According to DD-RSH-CAM, a neutral S-on-Se antisite (site 2 of 2) in Cd4SSe3 (space group Pmm2) (32-atom cell) has a theoretical maximum bandgap in the neighbourhood of the Fermi energy of 1.991 eV and a theoretical energy of the lowest unoccupied state relative to the highest occupied state of 1.991 eV.

In the lab, undoped Se (P3121) shows a band gap of 1.8 eV (298 K). At the DFT-HSE06 level, Mg_Se in trigonal elemental selenium (space group P3₁21) (1.85% Mg) shows a theoretical maximum bandgap in the neighbourhood of the Fermi energy of 1.419 eV and a theoretical energy of the lowest unoccupied state relative to the highest occupied state of 1.419 eV.

At the r²SCAN0 level, Be₈PO₇ (space group Cc) (middle pair) shows a theoretical maximum bandgap in the neighbourhood of the Fermi energy of 3.932 eV, a theoretical energy of the lowest unoccupied state relative to the highest occupied state of 3.070 eV, a total spin magnetic moment of the cell of 2 μ_B and a max. atomic spin moment ms of 0.359 μ_B.

According to DFT-PBEsol, Cl_O (site 1 of 4) in potassium lanthanum tantalum oxide KLa₂TaO₆ (space group C2/m) (1 in 24) has a theoretical maximum bandgap in the neighbourhood of the Fermi energy of 3.213 eV and a theoretical energy of the lowest unoccupied state relative to the highest occupied state of 0.420 eV.

At the DFT-r2SCAN level, As_Mg in magnesium aluminium oxide (MgAl₂O₄) (space group I4₁/amd) (1 in 4) shows a theoretical maximum bandgap in the neighbourhood of the Fermi energy of 1.075 eV and a theoretical energy of the lowest unoccupied state relative to the highest occupied state of 1.075 eV.

According to DFT-r2SCAN, Cd substituting for Ga (site 2 of 3) in Ga2AlSb3 (space group Pmm2) (1 in 8) has a theoretical maximum bandgap in the neighbourhood of the Fermi energy of 0.400 eV and a theoretical energy of the lowest unoccupied state relative to the highest occupied state of 0.000 eV.

At the DFT-HSE06 level, ordered Sn₀.₄Ge₀.₆Te (space group Cm) shows a theoretical maximum bandgap in the neighbourhood of the Fermi energy of 0.712 eV and a theoretical energy of the lowest unoccupied state relative to the highest occupied state of 0.712 eV.

According to HLE16, Ac₂GeI₂ (space group R3̄m) has a theoretical maximum bandgap in the neighbourhood of the Fermi energy of 1.057 eV and a theoretical energy of the lowest unoccupied state relative to the highest occupied state of 1.057 eV.

At the DFT-HSE06 level, Li_Cu in chalcopyrite CuBSe₂ (1 in 10) shows a theoretical maximum bandgap in the neighbourhood of the Fermi energy of 2.440 eV and a theoretical energy of the lowest unoccupied state relative to the highest occupied state of 2.440 eV.

According to DD-r²SCANH, Pt substituting for Sn in Cd2SnO4 (space group Pbam) (1 in 4) has a theoretical maximum bandgap in the neighbourhood of the Fermi energy of 2.471 eV and a theoretical energy of the lowest unoccupied state relative to the highest occupied state of 2.471 eV.

At the DFT-HSE06 level, CdSbO₃ (space group R3) shows a theoretical maximum bandgap in the neighbourhood of the Fermi energy of 2.197 eV and a theoretical energy of the lowest unoccupied state relative to the highest occupied state of 2.197 eV.

According to MS2, Mn_Fe in beryllium iron silicide Be₄FeSi (space group F4̄3m) (1 in 8) has a theoretical maximum bandgap in the neighbourhood of the Fermi energy of 0.540 eV and a theoretical energy of the lowest unoccupied state relative to the highest occupied state of 0.000 eV.

At the DFT-HSE06 level, Pb substituting for Sn in Na2CoSnO4 (space group P2/m) (1 in 4) shows a theoretical maximum bandgap in the neighbourhood of the Fermi energy of 2.255 eV, a theoretical energy of the lowest unoccupied state relative to the highest occupied state of 2.255 eV, a total spin magnetic moment of the cell of 12 μ_B and a max. atomic spin moment ms of 2.698 μ_B.

According to HISS, Cd_Tl (site 1 of 2) in francium thallium iodide FrTl₃I₄ (space group Cmmm) (1 in 12) has a theoretical maximum bandgap in the neighbourhood of the Fermi energy of 1.844 eV, a theoretical energy of the lowest unoccupied state relative to the highest occupied state of 1.185 eV, a total spin magnetic moment of the cell of 1 μ_B and a max. atomic spin moment ms of 0.551 μ_B.

In the lab, Zn0.40Cd0.60Te (alloy, F-43m) shows a band gap of 1.84 eV (film, 4.5 K, exciton photoluminescence plus binding energy). According to DFT-HSE06, a neutral Cd vacancy (site 1 of 2) in Cd3Zn2Te5 (space group I-4m2) (30-atom cell) (remark: doubtful: the run may have ended in a false, metastable or unconverged electronic or spin state) has a theoretical maximum bandgap in the neighbourhood of the Fermi energy of 1.664 eV and a theoretical energy of the lowest unoccupied state relative to the highest occupied state of 0.000 eV.

At the DFT-r2SCAN level, O_N in LiCa₂NSe (space group P4/mmm) (1 in 8) shows a theoretical maximum bandgap in the neighbourhood of the Fermi energy of 1.167 eV and a theoretical energy of the lowest unoccupied state relative to the highest occupied state of 0.000 eV.